Simulation summary

Crystal	Space group	Case	Theory	Remark	Result	experiment
LaYO3	R32	neutral O vacancy (site 1 of 2), 40-atom cell	r2SCAN	-	mean outward relaxation of the nearest neighbours around the defect 0.043 Å; maximum host-atom displacement Δr_max 0.065 Å	-
rhombohedral ZnMgO2	R-3m	(10-10) surface, 4.4 Å slab	PBE	-	surface energy σ 1.71 J m⁻²	-
tetragonal SnCuAg	I4/mmm	-	PBE	-	lattice constant a 4.226 Å; unit cell dimension c 12.79 Å; mass density 8.437 g cm⁻³; nearest-neighbor distance averaged over all atoms 2.743 Å; shortest nearest-neighbor distance 2.713 Å	-
Mo2NbTaS8	-	isolated sheet	PBE	-	N(E) within ~0.4 eV of E_F 0.443 states/eV per atom; mixing energy relative to isostructural NbMoS4 and TaMoS4 sheets -0.333 meV/atom	-
Cu2ZnGeTe4	I-42m	Mn substituting for Cu, 1 in 8	r2SCAN	doubtful: the moment doesn't fit the electron count, so bands are partly filled on this k-mesh	net μ_spin per cell 4.381 Bohr magnetons; largest on-site spin moment 4.261 Bohr magnetons	-
tetragonal Zr8N5	P-4m2	-	r2SCAN	-	lattice constant a 4.565 Å; unit cell dimension c 9.343 Å	-
trigonal MoWC	P3m1	-	PET-MAD-S 1.6 (machine-learned potential)	without LO-TO splitting	highest optical phonon frequency at Γ 612 cm-1	-
GaAlN2	P3m1	(11-20) surface, 7.9 Å film	PBEsol+D3	-	CBM depth below vacuum 3.50 eV	-
rhombohedral InGaSbBi	R3m	-	r²SCAN+D4	doubtful	N(E) within ~0.4 eV of E_F 0.084 states/eV per atom	-
beta-HfNBr	-	isolated sheet, 3-layer stack	HSEsol	-	CBM depth below vacuum 4.06 eV	-
MnCo2Pd	P4mm	-	MACE-MPA-0 (machine-learned potential)	-	E_f 0.03 eV per atom	-
monoclinic Zn4MgTe5	Cm	neutral zinc-site vacancy (site 1 of 4), supercell of 30 atoms	PBE+D3	-	calculated HOMO-LUMO gap 0.000 eV	-
monoclinic Li4SiGeO6	Cm	-	rigid-ion Morse (force field)	-	atomic volume 10.5 Å^3/atom	-
orthorhombic SiWO4	Cmmm	(1 0 0) surface, 12.7 Å slab	r2SCAN	-	surface energy σ 1.42 J m⁻²	-
orthorhombic NbTiO4	Cmmm	neutral niobium-site vacancy, supercell of 24 atoms	LDA	doubtful	N(E) within ~0.4 eV of E_F 0.217 states/eV per atom	-
monoclinic Zn3CdMgO5	Cm	-	PBEsol	-	atomic volume 12.6 Å^3/atom	-
trigonal AlInSb2	P3m1	neutral indium self-interstitial, 36 atoms per supercell, pure elements as reference	PBEsol	doubtful	energy of formation 1.18 eV	-
tetragonal Al4Sr	I4/mmm	yttrium on the strontium site, 1/5 substitution	LAK	doubtful: it includes the strain energy of another functional's geometry	substitution energy E_sub 0.11 eV	-
rhombohedral HgCdTe2	R3m	(11-20) surface, 4.7 Å slab	r2SCAN	-	valence band maximum below the vacuum level 5.41 eV	-
orthorhombic VTiO4	Cmmm	(0 1 0) surface, 13.0 Å slab	BLYP	-	magnetization M 0.17 μB/atom	-
rhombohedral AuPd	R-3m	(11-20) surface, 7.2 Å slab	PBE	-	nearest-neighbor distance averaged over all atoms 2.778 Å; geometric slab thickness excluding atomic radii 5.677 Å; shortest nearest-neighbor distance 2.733 Å	-
HfZr3CN3	I4mm	-	PET-OMAD-S (machine-learned potential)	-	polycrystalline shear modulus in the Voigt-Reuss-Hill approximation 147.2 GPa; VRH Young's modulus 365.7 GPa; stiffness matrix element C11 521.3 GPa; stiffness matrix element C12 93.36 GPa; stiffness matrix element C13 97.98 GPa; stiffness matrix element C33 503.7 GPa	-
Ca2PbO4	Pbam	neutral Pb vacancy, 28-atom cell	HSE06	-	calculated HOMO-LUMO gap 0.980 eV; net μ_spin per cell 4 Bohr magnetons; largest on-site spin moment 0.723 Bohr magnetons	-
Ga6AsN5	P31m	-	PBEsol	-	average electron effective mass 0.13 m₀	-
rhombohedral SnBi2NiO6	R3	-	PBEsol	-	lattice constant a 5.673 Å; unit cell dimension c 13.95 Å	-
monoclinic PdCoGe2	P21	(1 0 0) surface, 14.3 Å slab	PBE	doubtful: it includes the strain energy of another functional's geometry	surface energy σ 0.69 J m⁻²	-
hR6-CaSi2	-	(11-20) surface, 3.9 Å slab	PET-OMat-S (machine-learned potential)	-	surface energy σ 0.80 J m⁻²	-
orthorhombic PbF2	-	-	r2SCAN	-	atomic volume 15.9 Å^3/atom	volume = 16.01 Å³/atom (diffraction)
trigonal NbTaCN	P3m1	sulfur on the carbon site, 1/9 substitution	PBEsol	-	N(E) within ~0.4 eV of E_F 0.447 states/eV per atom	-
zircon-type VGdO4	-	(1 1 0) surface, 5.1 Å slab	PBE	-	nearest-neighbor distance averaged over all atoms 1.817 Å; geometric slab thickness excluding atomic radii 4.560 Å; shortest nearest-neighbor distance 1.696 Å	-
tetragonal TiHfPb2O6	I4mm	neutral oxygen-site vacancy (next to 1 Ti), 30 atoms per supercell, pure elements as reference	r2SCAN	doubtful: it includes the strain energy of another functional's geometry	energy of formation 5.59 eV	-
Ga2PSb	P3m1	(11-20) surface, 8.3 Å film	PBEsol	-	calculated E_g 1.10 eV	-